## Ga8RhSe7 [P-3m1], far pair
HSE06+D3(BJ) results
calculated widest band gap in the vicinity of the Fermi level: 1.206 eV
calculated electronic gap between occupied and empty levels: 0.000 eV

## ordered Ga0.4Al0.6 [R-3m], neutral vacancy on the aluminum sublattice (next to 6 Al and 6 Ga), 65-atom supercell, Al-rich conditions
PET-OMat-S (machine-learned potential) results
ΔEf: 0.27 eV

## Sb2TeSe2 [C2/m]
BEEF-vdW results
shear sound speed (polycrystalline): 1.463 km s⁻¹
Debye temperature ΘD from the average sound velocity: 152.1 K

## Rh2O3 (rhodium sesquioxide) [Pbcn], (1 0 0) facet, 7.2-Å-thick slab
r²SCAN+SOC results
ionization potential: 4.71 eV

## stannite-type Cu2ZnSiTe4, substitutional silver on the copper site, 1 in every 8 substituted
SevenNet-l3i5 (machine-learned potential) results
substitution energy E_sub: 0.12 eV

## NiCO5 [P1], sheet, 2 layers
TASK results
remark: doubtful: the run may have ended in a false, metastable or unconverged electronic or spin state
net magnetization: 0.29 μB per atom

## LaIrPdGa2 [P4/nmm], (100) surface, 6.4 Å film
PBEsol results
vacuum work function: 3.90 eV

## Ir4Pt5 [I4/mmm], neutral vacancy on the platinum sublattice (next to 6 Ir and 6 Pt), 27-atom supercell
rev-vdW-DF2 results
N(E) within ~0.4 eV of EF: 1.307 states/eV per atom

## La3InO3 [C2/m], neutral vacancy on the indium sublattice, 28-atom cell, μi = μi(pure element)
PBEsol results
remark: doubtful: it relaxed to a cell whose proportions differ from the given one's by over 8%
ΔEf: 1.75 eV

## CoCu2Al4 [C2/m], (100) surface, 12.5 Å film
HSE06 results
calculated band-gap energy: 0.00 eV

## Pb2SO4F2 [C2/c], (001) surface, 16.4 Å film
r2SCAN results
surface formation energy: 0.32 J m-2

## FePt2Ni5 [Cmmm]
TM results
N(E) within ~0.4 eV of EF: 1.071 states/eV per atom
spin polarization P close to the Fermi level: -51.71 %
largest single-site spin moment (m_max): 2.998 μ_B

## GaAl4P2As3 [R3m], neutral arsenic on the gallium site, 70-atom cell, μi = μi(pure element)
HSE06 results
remark: doubtful: it includes the strain energy of another functional's geometry
ΔEf: 2.63 eV

## CrAl [Fd-3m]
r2SCAN results
unit-cell parameter a: 6.038 angstrom

## hexagonal tungsten silicide, substitutional lithium on the tungsten site, 1 in every 9 substituted
N12 results
remark: doubtful: it includes the strain energy of another functional's geometry
substitution energy E_sub: 1.32 eV

## ZrIr2In [I4/mmm], (1 0 0) facet, 6.4-Å-thick slab
r²SCAN+D3(BJ)-ATM results
surface formation energy: 2.29 J m-2

## La2Pd3ZnSn4 [C222]
LDA results
N(E) within ~0.4 eV of EF: 0.447 states/eV per atom

## YbMgSn [P-62m], (10-10) facet, 13.0-Å-thick slab
PBEsol results
surface formation energy: 1.07 J m-2

## Pt3SeS5, substitutional copper on the platinum site (next to 6 S) in a sheet, 1 in every 9 substituted
HSE06 results
substitution energy E_sub: 2.80 eV

## infinite-layer LaNiO2, substitutional gallium on the nickel site, 1 in every 8 substituted
HSE03 results
total magnetic moment per cell: 1.769 μ_B
largest single-site spin moment (m_max): 1.379 μ_B

## InAl3N2P2 [P3m1], substitutional silicon on the aluminum site (site 2 of 3), 1 in every 12 substituted
r2SCAN results
unit-cell parameter a: 3.517 angstrom
c: 12.04 angstrom
average distance from the dopant site to its 3 nearest neighbors: 1.870 angstrom
change in average atomic volume: -0.054 %

## Be2Ge2PSbAs2 [C2]
r2SCAN results
crystallographic density Dx: 4.724 g/cm3
avg. NN distance rNN: 2.272 angstrom
unit-cell parameter a: 12.22 angstrom
unit cell dimension b: 5.477 angstrom
c: 5.468 angstrom
conventional-cell β: 116.5 degrees

## V2TiMoO8 [Immm], (001) surface, 9.8 Å film
r2SCAN results
surface formation energy: 0.60 J m-2

## In2HfSe3 [P21/m]
rVV10 results
volume: 28.4 Å³/atom

## Pd3Al [I4/mcm], neutral vacancy on the aluminum sublattice, 32-atom supercell, Al-rich conditions
r²SCAN+SOC results
remark: doubtful: it includes the strain energy of another functional's geometry
ΔEf: 3.67 eV

## Nb2O5 (niobia) [P-1], substitutional gallium on the niobium site, 1 in every 8 substituted
r²SCAN+D3(BJ) results
remark: doubtful: it includes the strain energy of another functional's geometry
substitution energy E_sub: 7.36 eV

## Hf2Zn [I4/mmm]
HSE06 results
N(E) within ~0.4 eV of EF: 0.501 states/eV per atom

## Ga4AlP3As2 [R3m], substitutional silicon on the gallium site (site 1 of 4), 1 in every 16 substituted
r²SCAN+D4 results
substitution energy E_sub: 1.65 eV

## Ca4Ga8SnGe3 [I4/mmm]
PET-MAD-S 1.6 (machine-learned potential) results
Hill shear modulus: 28.07 GPa
modulus of elasticity (Hill average): 69.69 GPa
largest normal-mode wavenumber at the simulation cell's Brillouin-zone center: 229.7 cm^-1
ν_VRH: 0.241
longitudinal sound velocity vl (polycrystalline): 3.927 km s⁻¹
shear sound speed (polycrystalline): 2.293 km s⁻¹

## Cu2SnSSe2 [Cmc21], (1 1 0) facet, 11.8-Å-thick slab
r2SCAN results
avg. NN distance rNN: 2.337 angstrom
slab thickness d between the centres of the outermost atoms: 10.20 angstrom
shortest nearest-neighbor distance: 2.181 angstrom

## HfGeO4 (hafnium germanate) [I41/amd]
PBEsol results
volume: 11.6 Å³/atom
measured: HfGeO4 (I41/a): volume 10.34 Å³/atom (diffraction)

## Cu3SbS4 [Pmn21], Ta substituting for Sb, 1 in 4
MACE-MPA-0 (machine-learned potential) results
substitution energy E_sub: -2.54 eV